DFT results

Within GGA-PBEsol, PbSe2Sn (R-3m, #166) is found to have an average volume per atom of 27.4 Å³ per atom.
CdSSeZn (P3m1, #156) was studied in GGA-PBEsol, where its average volume per atom equals 23.5 Å³ per atom.
hexagonal B2Nb (uniaxial strain ∥ [0001]: +0.5%) was studied in rev-vdW-DF2, where its average volume per atom equals 9.3 Å³ per atom.
Within r2SCAN+SOC, NbP2Ta (P4/mmm, #123) is found to have an average volume per atom of 16.1 Å³ per atom.
Within PET-MAD-S 1.6+D3(BJ) (machine-learned potential), rock-salt SrS (Fm-3m) (+2.4% uniaxial strain along [111]) is found to have an average volume per atom of 27.5 Å³ per atom. As measured, unstrained SrS (Fm-3m) has a volume of 27.14 Å³/atom (diffraction).
Within LDA, CaP2Pd2 (I4/mmm, #139) is found to have an average volume per atom of 15.9 Å³ per atom.
SrCu2Si2 (I4/mmm) was studied in LDA, where its average volume per atom equals 16.4 Å³ per atom. In the lab, it shows a volume of 17.64 Å³/atom (diffraction).
Within GFN1-xTB (tight binding), 2H-GeSi (under biaxial strain of -1.6% in the (0001) plane) is found to have an average volume per atom of 22.6 Å³ per atom.
Be (P63/mmc, #194) (under biaxial strain of +1.5% in the (10-10) plane) was studied in r²SCAN, where its average volume per atom equals 8.1 Å³ per atom. In experiments on unstrained Be (P63/mmc), the volume is 8.11 Å³/atom (diffraction).
Within GGA-PBEsol, diamond (C) (P = 8 GPa) is found to have an average volume per atom of 5.5 Å³ per atom. Measurements on C (Fd-3m) at ambient pressure find a volume of 5.67 Å³/atom (313 K, diffraction).
LaAuSb2 (P4/nmm) was studied in GGA-PBEsol, where its average volume per atom equals 25.3 Å³ per atom. Experiment gives it a volume of 25.66 Å³/atom (diffraction).
Within PET-MAD-S 1.6 (machine-learned potential), RuIrAgMo (P3m1) is found to have an average volume per atom of 15.0 Å³ per atom.
rock-salt LiCl (Fm-3m) (at 7.5 GPa) was studied in PBE+D3, where its average volume per atom equals 14.2 Å³ per atom. Measurements on LiCl (Fm-3m) at ambient pressure find a volume of 17.00 Å³/atom (diffraction).
Within r²SCAN, zinc-blende InP (F-43m) (at 1 GPa) is found to have an average volume per atom of 25.4 Å³ per atom. When InP (F-43m) at ambient pressure is measured, the volume is 25.41 Å³/atom (diffraction).
As2BGa (P-4m2, #115) was studied in GGA-PBE, where its average volume per atom equals 18.6 Å³ per atom.
Within SevenNet-l3i5 (machine-learned potential), AlLiSi (F-43m, #216) (P = 2.5 GPa) is found to have an average volume per atom of 16.8 Å³ per atom. Experimentally, AlLiSi (F-43m) at ambient pressure has a volume of 17.38 Å³/atom (diffraction).